First-principles data

When Ge3 Li2 Zn1 (P3m1) is calculated with r2SCAN, from the optical spectrum, the plasma frequency of the conduction electrons is 2.80 eV.
We ran r2SCAN+rVV10 on Ca1 Sn1 Te2 (R-3m) and found that its crystal density is 5.29 g/cm3, its signed distance to the hull of all other phases (positive above) is 51 meV atom⁻¹ and its cohesive energy (E_coh) is 3.70 eV atom⁻¹.
When Na4HgTlSb (R3m) is calculated with isotropic Eliashberg theory in PBEsol, the isotropic Eliashberg T_c is 0.8 K.
When Cs2GeO3 (C2/m) is calculated with r2SCAN+rVV10, the volume is 23.8 Å3/atom. Measurements on Cs2GeO3 (P21/c) find a volume of 22.51 Å³/atom (diffraction).
When Br3 Cl1 Li2 O4 (P1) is calculated with HSE, the computed band gap E_g is 2.88 eV.
We ran r2SCAN+rVV10 on Sr3Hg11Te2 (R-3m) (wavelength: 633, thickness: 10) and found that its color coordinate b* is -6, its C*_ab is 8, its integrated solar absorptance A_sol of an optically flat surface is 39 %, its daylight transmittance at a film thickness of 10 nm is 25 %, its energy width of the hyperbolic regime is 0.35 eV and its polarization contrast in reflectance at 633 nm is 0 points.
We ran r²SCAN on Ac1 B6 (Pm-3m) and found that its volume is 10.6 Å3/atom.
We ran r2SCAN, harmonic on Li1 Rh2 Sb1 (Fm-3m) (element: Sb) and found that its frequency of the lowest-lying optic mode at the Brillouin-zone centre (r²SCAN, imaginary taken as negative) is 167 1/cm, its highest Γ-point phonon frequency without LO-TO splitting (r2SCAN) is 386 1/cm, its r2SCAN minimum phonon frequency ω_min over cell-doubling modes (< 0 if imaginary) is 96 1/cm, its softest unstable phonon frequency calculated with the r2SCAN functional (negative, or 0 if there is none) is 0 1/cm, its maximum phonon frequency (r2SCAN) is 394 1/cm and its first moment of the normalized r2SCAN phonon density of states is 211 1/cm.
When O5 S1 Ti1 (Cmc2_1) is calculated with r2SCAN+D4 (remark: without LO-TO splitting), the maximum zone-center phonon frequency (no LO-TO splitting) is 1215 1/cm.
We ran r²SCAN on Ni1 Pb3 Zr5 (P6_3/mcm) and found that its crystal density is 9.63 g/cm3, its signed distance to the hull of all other phases (positive above) is -10 meV atom⁻¹, its cohesive energy (E_coh) is 5.04 eV atom⁻¹ and its D(E_F) is 0.84 per eV per atom.
When F1 Mo1 O4 Rb3 (R3m) is calculated with r²SCAN, the volume is 20.6 Å3/atom.
When Cs3Nb2Cl15 (P321) (temperature: 300, bands: hse06, doping: 19) is calculated with Boltzmann transport at a constant relaxation time (r2SCAN's bands fitted to HSE06's, with spin-orbit coupling), the Seebeck coefficient at room temperature and an electron concentration of 10¹⁹ cm⁻³ in the constant relaxation time approximation is -563 μV K⁻¹, the conductivity mass of electrons (n = 10¹⁹ cm⁻³, T = 300 K) is 45.8 mₑ, the electron Fermi-surface complexity factor (carrier density 10¹⁹ cm⁻³, T = 300 K) is 0.1, the (S²σ)_max for electron doping (CRTA, τ = 10 fs, T = 300 K) is 1.5 μW/(cm K²), the doping-optimised n-type power factor along the most favourable axis at room temperature for a 10 fs scattering time is 1.8 μW/(cm K²) and the thermoelectric power factor (PF) anisotropy ratio, best/worst axis, with electron doping optimized for the best axis (T = 300 K) is 2.3.